Computed values

formula & space group & case & method & remark & result & experiment \\
\hline
La3Cu3Bi4 & I-43d, #220 & - & r²SCAN+rVV10 & - & ΔEf -0.78 eV atom⁻¹ & - \\
Mg2CdTe3 & P3m1, #156 & - & HSE06 & - & calculated smallest direct band-gap energy Eg,dir 2.44 eV & - \\
Lu4In2O9 & P-3c1 & - & DD-r²SCANH with spin-orbit coupling & - & calculated band gap Eg 5.31 eV & - \\
FePd3 & Pmmn & - & r2SCAN & - & bulk modulus B 184 GPa & FePd3 (atomically ordered cubic (Cu3Au type), Pm-3m): bulk modulus = 183 GPa (high-pressure powder neutron diffraction) \\
2H-LiNbS2 & P63/mmc, #194 & wavelength: 248 & HSE06 & - & HSE06 refractive index at 248 nm 3.19; optical birefringence at a wavelength of 248 nm based on the HSE06 electronic structure 0.647 & - \\
Ba3Ta2O7 & I4/mmm, #139 & - & r2SCAN & - & bulk modulus B 147 GPa & - \\
Al3AsSe3 & R3m & - & r²SCAN+rVV10 & - & bulk modulus B 55 GPa & - \\
Ga2GeO5 & C2/m, #12 & - & HSEsol & - & ΔEf -1.94 eV atom⁻¹ & - \\
LiAlSi7As2 & P63mc & temperature: 300 & HSE06 & k-mesh untested & largest principal value of the lattice thermal conductivity tensor at 300 K (HSE06, phonon BTE) 38.28 W m-1 K-1; orientation-averaged phonon thermal conductivity at 300 K excluding phonon-isotope scattering (BTE with the HSE06 hybrid functional) 28.10 W m-1 K-1; lattice thermal conductivity along the a axis at 300 K from the Boltzmann transport equation with HSE06 38.28 W m-1 K-1; b-axis lattice thermal conductivity at 300 K (HSE06, phonon BTE) 38.28 W m-1 K-1; phonon thermal conductivity along c at 300 K from Boltzmann transport calculations with the HSE06 hybrid functional 5.34 W m-1 K-1 & - \\
ScGaTi2NbSbO12 & Cmm2, #35 & nonmagnetic calculation & r2SCAN & - & D_calc 5.17 g/cc; cohesive energy of the solid 6.09 eV atom⁻¹ & - \\
V3CrCoB4 & Cm, #8 & - & r2SCAN & - & ΔEf -0.65 eV atom⁻¹ & - \\
Yb2Cu3Zn8Al6 & R-3m, #166 & - & r2SCAN & - & ΔEf -0.30 eV atom⁻¹ & - \\
Sn4Ge4SeS7 & P21, #4 & - & r²SCAN, averaged at 300 K, over all directions & - & direction-averaged hole mass 0.36 mₑ & - \\
KNaScInO4 & P21/m, #11 & - & r2SCAN & - & ΔEf -2.44 eV atom⁻¹ & - \\
magnesium bromide & P42/mnm, #136 & - & a calculation of effective masses (r²SCAN on HSE06's structure, without spin-orbit coupling) & - & electron DOS mass 0.31 mₑ; hole density-of-states effective mass 1.38 mₑ; direction-averaged hole mass 1.39 mₑ; smallest splitting between the lowest and next conduction bands near the conduction band minimum 1.72 eV; smallest principal value of the conduction-band effective mass tensor 0.30 mₑ; effective electron mass mn* in the direction of largest mass 0.33 mₑ & - \\
Ba6SrBi3F8 & P4/mmm, #123 & - & r²SCAN+rVV10 & - & D_calc 6.10 g/cc; formation energy ΔEcp relative to the most competing phases 10 meV/atom; cohesive energy of the solid 4.85 eV atom⁻¹; total DOS at the Fermi energy 0.15 per eV per atom & - \\
Co3Te4 & Fd-3m, #227 & - & r2SCAN & - & ΔEf -0.09 eV atom⁻¹ & - \\
V2Mo3H & I-4m2 & (114) surface & r2SCAN & - & vacuum work function 3.82 eV & - \\
monoclinic Cu2SiS3 & - & - & r2SCAN & - & shear modulus of elasticity 39 GPa; E 103 GPa & - \\
W3Te4Se2 & C2/c, #15 & - & HSE06 & - & ΔEf -0.29 eV atom⁻¹ & - \\
Ba2Sn4Te5S & P-3m1, #164 & carriers: both & full matrix elements in PBEsol, on HSE06's bands & - & mobility of electrons from a full-matrix-element calculation 220 cm²/Vs; μh from full matrix elements 290 cm²/Vs & - \\
La2NiBi6 & P-4m2 & - & PBEsol & - & net spin moment 0.00 μB per atom & - \\
KTl2AlF6 & Fm-3m, #225 & - & r²SCAN+rVV10 & - & bulk modulus B 53 GPa & - \\
Al12W5N13 & I-4m2, #119 & - & r2SCAN & - & D_calc 6.97 g/cc; formation energy ΔEcp relative to the most competing phases 91 meV/atom; cohesive energy of the solid 6.09 eV atom⁻¹; total DOS at the Fermi energy 0.10 per eV per atom & - \\